Calculated properties

| Compound | Symmetry | System | Method | Remark | Result | experiment |
|---|---|---|---|---|---|---|
| rhombohedral FeO₃Y | No. 167 | fixed LaFeO₃ cell | HSE06 | - | magnetic moment per atom 1.0 μ_B/atom | - |
| cubic F₆FeLa | No. 225 | under biaxial strain of +0.8% in the (110) plane | SCAN | - | largest atomic spin magnetic moment 4.307 μ_B | - |
| GaAl4P5 | I-4 | +1% biaxial strain in the (110) plane | PET-MAD-S 1.6 (machine-learned potential) | - | strain energy 1.822 meV atom⁻¹; mean in-plane stress σ∥ (positive = tensile) 1.435 GPa | - |
| cubic Al₂PtRu | No. 225 | fixed PtNiAl₂ cell | PBEsol | - | density of electronic states g(E) within roughly 0.2 eV on either side of the Fermi level 0.281 states/eV per atom; average Fermi velocity 4.861 10⁵ m/s | - |
| M'-LuO₄Ta | - | - | r²SCAN+D3(BJ) | - | average high-frequency dielectric constant 4.423; polarization-averaged long-wavelength refractive index 2.103 | electronic permittivity = 4.18 (M'-type fergusonite, P2/a, ceramic, 300 K, infrared reflectivity fit) |
| Na2PtO2 | P-3m1 | on the lattice of Na2NiO2 | TASK | - | density of electronic states g(E) within roughly 0.2 eV on either side of the Fermi level 1.014 states/eV per atom | - |
| ilmenite NiO₃Ti | No. 148 | -0.5% axial strain in the [0001] direction | PBEsol | not the ground state | magnetic moment per atom 0.4 μ_B/atom | unstrained NiO3Ti (R-3): saturation moment per atom = 0.446 μB (in a saturating field, 1.5 K, pulsed-field magnetisation) |
| trigonal In₄NP₂Sb | No. 156 | - | PBEsol | - | heat of formation 0.1 eV per atom | - |
| tetragonal Al₂Ru | No. 139 | +2.25% axial strain in the [001] direction | AM05+SOC | - | calculated band gap 0.0 eV | unstrained Al2Ru (Fddd): band gap = 0.3 eV (polycrystal, 95% dense, Arrhenius fit of resistivity above 500 K) |
| Y2RuSi | Amm2 | - | rev-vdW-DF2 | - | density of electronic states g(E) within roughly 0.2 eV on either side of the Fermi level 0.592 states/eV per atom; average Fermi velocity 3.154 10⁵ m/s | - |
| Zn2As2O7 | C2/m | on the lattice of Mn2As2O7 | PBEsol | - | mean nearest-neighbor separation 1.776 angstrom; ⟨dNN⟩ (Zn site, 6-fold coordination) 2.160 angstrom | - |
| hexagonal InMn | No. 191 | +1% axial strain in the [112̄0] direction | HSE06 | - | cell volume per atom 23 Å^3/atom | - |